First-principles data

Crystal, Space group, Theory, Cell volume per atom [Å3/atom], observed
RbInTeSe, Imm2, r2SCAN+rVV10, 33.8, -
Fe2IrSi, F-43m, r²SCAN, 12.2, -
Na3CoF6, P21/c, r²SCAN, 11.6, -
CrWF6, P312, r2SCAN+U, 12.3, -
Sr2MnCrO6, Fm-3m, r2SCAN+U, 11.1, -
BaInPbH, P3m1, r²SCAN, 27.7, -
SrCr2O4, Cmcm, r2SCAN+U, 11.0, SrCr2O4 (Pmmn): volume 12.51 Å³/atom (diffraction)
NaLaHf2O6, Fm-3m, r2SCAN+rVV10, 13.6, -